Simulation summary

GGA-PBEsol run on WTiNb2O8 [Pm], uniaxially strained by +0.5% along [001] finished: lattice constant a = 4.820 Å, lattice constant b = 2.864 Å, lattice constant c = 9.739 Å, density = 6.739 g/cm³, mean distance to the nearest neighbour = 1.981 Å, shortest distance from W to its first shell of neighbours = 1.952 Å
PBE+D3(BJ) run on 3R-GaSe, biaxially strained by -2% in the (0001) plane finished: lattice constant a = 3.704 Å, lattice constant c = 24.10 Å, density = 5.173 g/cm³, mean distance to the nearest neighbour = 2.455 Å, shortest distance from Ga to its first shell of neighbours = 2.448 Å, longest distance from Ga to its first shell of neighbours = 2.463 Å [lab value: unstrained GaSe (3-layer polytype, R3m): a = 3.75, c = 24 Å; unstrained GaSe (hexagonal (lamellar)): density = 5.01 g/cm³]
GGA-PBE run on Zr2TiVSi4 [Pmmm], at 7.5 GPa finished: lattice constant a = 3.647 Å, lattice constant b = 4.418 Å, lattice constant c = 7.505 Å, density = 5.405 g/cm³, mean distance to the nearest neighbour = 2.566 Å, shortest distance from Ti to its first shell of neighbours = 2.518 Å
r²SCAN run on cristobalite SiO2 [P4_12_12] (remark: doubtful) finished: lattice constant a = 4.990 Å [lab value: a = 4.97, c = 6.94 Å (low-cristobalite)]
GGA-PBE run on ordered Sn0.5Ge0.5O2 [Cmmm], uniaxially strained by +0.75% along [010] finished: lattice constant a = 6.535 Å, lattice constant b = 6.695 Å, lattice constant c = 3.080 Å, density = 6.294 g/cm³, mean distance to the nearest neighbour = 1.954 Å, shortest distance from O to its first shell of neighbours = 1.913 Å
GGA-PBEsol run on CsCl-type AuZn finished: lattice constant a = 3.129 Å, density = 14.21 g/cm³, mean distance to the nearest neighbour = 2.710 Å [lab value: a = 3.152 Å (CsCl type (B2))]
GGA-PBE run on bcc K, at a pressure of 2 GPa finished: lattice constant a = 4.764 Å, density = 1.201 g/cm³, mean distance to the nearest neighbour = 4.126 Å, shortest distance from K to its first shell of neighbours = 4.126 Å, longest distance from K to its first shell of neighbours = 4.126 Å, change in volume = -26.67 % [lab value: K (bcc, Im-3m) at ambient pressure: a = 5.32 Å (293 K), density = 0.86 g/cm³]
GGA-PBEsol run on NbVN2 [Imm2] finished: lattice constant a = 2.844 Å, lattice constant b = 5.488 Å, lattice constant c = 4.902 Å, density = 7.459 g/cm³, mean distance to the nearest neighbour = 2.115 Å
PBE+D3(BJ) run on TiSn3Se8 [P-3m1], -2% uniaxial strain along [1-100] finished: lattice constant a = 3.714 Å, lattice constant c = 24.07 Å, density = 5.909 g/cm³, mean distance to the nearest neighbour = 2.665 Å, shortest distance from Ti to its first shell of neighbours = 2.585 Å, longest distance from Ti to its first shell of neighbours = 2.606 Å
rev-vdW-DF2 run on SnWSe4 [P2/m], at a pressure of 4 GPa finished: lattice constant a = 5.528 Å, lattice constant b = 3.506 Å, lattice constant c = 6.845 Å, density = 7.757 g/cm³, mean distance to the nearest neighbour = 2.560 Å
GGA-PBE run on InCu3O2 [R-3m] finished: lattice constant a = 5.937 Å, lattice constant c = 9.816 Å, density = 5.609 g/cm³, mean distance to the nearest neighbour = 1.974 Å
r²SCAN run on ZnSnO2 [Pm], at a pressure of 16 GPa finished: lattice constant a = 4.527 Å, lattice constant b = 3.110 Å, lattice constant c = 10.67 Å, density = 7.200 g/cm³, mean distance to the nearest neighbour = 2.023 Å, shortest distance from Sn to its first shell of neighbours = 2.046 Å
GGA-PBE run on Ni4AgCuSn2 [R-3m], biaxially strained by -1.5% in the (10-10) plane finished: lattice constant a = 4.361 Å, lattice constant c = 20.89 Å, density = 9.514 g/cm³, mean distance to the nearest neighbour = 2.550 Å, shortest distance from Sn to its first shell of neighbours = 2.548 Å, longest distance from Sn to its first shell of neighbours = 3.172 Å
GGA-PBEsol run on Co6ZrSiGe5 [P6mm], at 10 GPa finished: lattice constant a = 4.885 Å, lattice constant c = 7.607 Å, density = 8.831 g/cm³, mean distance to the nearest neighbour = 2.388 Å, shortest distance from Co to its first shell of neighbours = 2.361 Å, longest distance from Co to its first shell of neighbours = 2.552 Å
GGA-PBE run on Sn2HfZrO6 [R3m], at a pressure of 6 GPa finished: lattice constant a = 5.849 Å, lattice constant c = 14.29 Å, density = 7.095 g/cm³, mean distance to the nearest neighbour = 2.062 Å, mean distance from the Sn site to its 3 nearest neighbours = 2.255 Å
GGA-PBEsol run on galena (PbS), at a pressure of 2 GPa finished: lattice constant a = 5.841 Å, density = 7.976 g/cm³, mean distance to the nearest neighbour = 2.920 Å, shortest distance from Pb to its first shell of neighbours = 2.920 Å, longest distance from Pb to its first shell of neighbours = 2.920 Å, change in volume = -3.085 % [lab value: PbS (cubic, Fm-3m) at ambient pressure: a = 5.936 Å (299 K), density = 7500 kg/m³, or 7.5 g/cm³ (299 K)]